DFT results

Within CHGNet 0.3.0 (machine-learned potential), hcp Ni (P63/mmc) is found to have a V/N of 11 Å³/atom. In the lab, Ni (Fm-3m) shows a volume of 10.94 Å³/atom (diffraction).
WAu5 (P-62m) (+2.4% biaxial strain in the (0001) plane, other dimensions held) was studied in DFT (r2SCAN), where its ⟨dNN⟩ equals 2.851 Å, its shortest bond length from Au to its first coordination sphere equals 2.781 Å and its first-shell Au bond distance (max.) equals 3.018 Å.